| formula | symmetry | system | functional | remark | volume [Å³/atom] | measured |
|---|---|---|---|---|---|---|
| SnSi4Ge5 | Cm | - | SevenNet-0 (machine-learned potential) | - | 23.1 | - |
| TiCo2Al | P4/mmm | -1.5% strain applied along the [001] axis | r²SCAN | - | 12.2 | - |
| Ba2PbSnO6 | I4/m | at 6 GPa | r²SCAN | - | 14.4 | - |
| TiSnS4 | P-3m1 | - | r2SCAN+rVV10 | - | 21.2 | - |
| LiCaP | P-62m | (0001) in-plane biaxial strain of -1% | GGA-PBEsol | - | 18.6 | - |
| MnCoNi | P3m1 | (0001) in-plane biaxial strain of -3% | MEAM (force field) | - | 11.0 | - |
| W | Im-3m | - | LDA | - | 15.4 | volume 15.85 Å³/atom (298 K, diffraction) |
| Na3SbS3 | R3c | - | GGA-PBEsol | - | 22.4 | - |
| Ta3SbS10 | P4mm | - | MACE-MPA-0 (machine-learned potential) | - | 38.7 | - |
| InGa3Al4N8 | Cm | +1% uniaxial strain along [001] | r²SCAN | - | 11.4 | - |
| Sn3N4 | P6_3/m | at 20 GPa, initial structure P63 | GGA-PBEsol | - | 13.1 | - |
| HfCoGa | P-62m | (10-10) in-plane biaxial strain of -1.5% | optB88-vdW | - | 15.0 | - |
| Pb6SSe3Te2 | Pm | - | GGA-PBEsol | - | 29.5 | - |
| cinnabar HgTe | - | - | GGA-PBE | - | 33.7 | HgTe (F-43m): volume 33.70 Å³/atom (diffraction) |
| Pb2Sn4SSe5 | Cm | - | SCAN | - | 28.0 | - |
| CuAu-I ordered Ga0.5In0.5As | - | (001) in-plane biaxial strain of -1% | GGA-PBEsol | - | 25.1 | - |
| orthorhombic perovskite ZnGeO3 | - | - | SevenNet-0 (machine-learned potential) | - | 9.7 | - |
| CoCu5Sn6 | R-3 | (0001) in-plane biaxial strain of +3% | SevenNet-l3i5 (machine-learned potential) | - | 19.4 | - |
| Lu2YSc3O9 | P3m1 | (0001) in-plane biaxial strain of +3% | PET-MAD-S 1.6 (machine-learned potential) | - | 12.3 | - |
| W3O5Se4 | Amm2 | at 0.5 GPa | LDA | - | 20.7 | - |
| ordered Sn0.2Ge0.1Si0.7 | R3m | (0001) in-plane biaxial strain of -3% | GFN1-xTB (tight binding) | - | 23.2 | - |
| AgCoOS | R3m | - | MACE-MPA-0 (machine-learned potential) | - | 13.5 | - |
| Eu2NiGa3 | P6_3/mmc | - | PBE+U | - | 20.7 | - |
| InTaO4 | Cmmm | - | GGA-PBE | - | 12.8 | InTaO4 (P2/c): volume 11.98 Å³/atom (diffraction) |
| Ge2Sb2SeTe4 | Cm | - | MACE-MPA-0 (machine-learned potential) | - | 31.6 | - |
| Ca2BiNbO6 | P4/mmm | - | PET-OMat-S (machine-learned potential) | - | 15.3 | - |
| LaYScAlO6 | R3 | - | GGA-PBE | - | 12.0 | - |
| AgBiO2 | Pmc2_1 | (001) in-plane biaxial strain of +2% | PET-OMAD-S+D3(BJ) (machine-learned potential) | doubtful: it relaxed to a cell whose proportions differ from the given one's by over 8% | 14.6 | - |
| GeTaP2Cl | Ima2 | - | PET-OMAD-S (machine-learned potential) | - | 21.0 | - |
| NbP | I41md | +1.5% biaxial strain in the (110) plane | GGA-PBE | - | 16.4 | - |
| TiO2(B) | - | (010) in-plane biaxial strain of -1.2% | Buckingham (force field) | - | 11.7 | unstrained TiO2 (P42/mnm): volume 10.41 Å³/atom (diffraction) |
| Hf2As2S | P-3m1 | - | GGA-PBE | - | 24.2 | - |